Calculated properties

At the r2SCAN meta-GGA level, Ba5Re3O15(NO3) (P6_3cm) shows a volume of 15.7 A^3/atom. When it is measured, the volume is 15.12 Å³/atom (diffraction).
At the r2SCAN+rVV10 level, K2U3SnS8 (R3m) shows a volume of 30.8 A^3/atom.
At the r2SCAN meta-GGA level, Y2NiGe3 (Pmm2) shows a volume of 19.7 A^3/atom.
At the r2SCAN meta-GGA level, Ti6ON (P-31c) shows a volume of 13.7 A^3/atom.
At the r2SCAN meta-GGA level, V6NiSb (Pm-3) shows a volume of 13.8 A^3/atom.
According to r2SCAN meta-GGA, Rh2ZrSi (Cmcm) has a volume of 15.3 A^3/atom.
According to r2SCAN meta-GGA, CsRb2Np3O12 (R-3m) has a volume of 19.0 A^3/atom.
According to r2SCAN+rVV10, La4SiTe2S (P2/m) has a volume of 30.8 A^3/atom.
According to r2SCAN+U, h-yttrium manganite (P6_3cm) has a volume of 12.4 A^3/atom. In the lab, it shows a volume of 12.37 Å³/atom (180 K, diffraction).
According to r2SCAN+rVV10, C12H11NO3 (P-1) has a volume of 8.8 A^3/atom.
According to r2SCAN+rVV10, Ba7SrPd3 (Cm) has a volume of 48.0 A^3/atom.
At the r2SCAN meta-GGA level, TaPd5Zn4 (P4/mmm) shows a volume of 14.3 A^3/atom.
According to r2SCAN+rVV10, RbLaZnBr6 (P-31c) has a volume of 36.3 A^3/atom.
According to r2SCAN meta-GGA, NiPdPtAl (Pmmm) has a volume of 13.4 A^3/atom.
At the r2SCAN meta-GGA level, Sr2Ga3Al5 (P-4m2) shows a volume of 21.5 A^3/atom.
At the r2SCAN meta-GGA level, Sr2AuZn (Amm2) shows a volume of 30.3 A^3/atom.
According to r2SCAN+rVV10, Ba2CaTe3 (Fddd) has a volume of 39.3 A^3/atom.
According to r2SCAN meta-GGA, La2Rh3IrGe4 (P-4m2) has a volume of 18.6 A^3/atom.
According to r2SCAN+rVV10, C9H12CuN4O4 (P-1) has a volume of 9.2 A^3/atom.
At the r2SCAN meta-GGA level, Ca2MgAu (P4/mmm) shows a volume of 27.2 A^3/atom.
At the r2SCAN meta-GGA level, TaNiIrGa (I-4m2) shows a volume of 14.2 A^3/atom.
According to r2SCAN+rVV10, ZrSnSe4 (P2/m) has a volume of 26.1 A^3/atom.
According to r2SCAN+rVV10, YHCl2 (P63/mmc) has a volume of 19.5 A^3/atom.
According to r2SCAN meta-GGA, CaAu4ZnGa2 (R-3m) has a volume of 18.9 A^3/atom.